Computed values

According to G0W0@r2SCAN, tetragonal Be9 Br2 Se2 Te6 (P-4m2) has a bandgap calculated with G0W0 of 3.31 eV.
Experimentally, ZnAl2Se4 (I-4) has a band gap of 3.52 eV (13 K, optical energy gap). At the G0W0@r2SCAN level, defect chalcopyrite ZnAl2Se4 (atoms: as cut) shows a bandgap calculated with G0W0 of 3.97 eV.